Calculated properties

Formula & Symmetry & System & Theory & Calculated E_g [eV] & experimental value \\
\hline
4H-silicon carbide & P63mc & started as P63mc & GW (G0W0@PBE) & 3.06 & band gap 3.2 eV (4H, scanning tunnelling spectroscopy) \\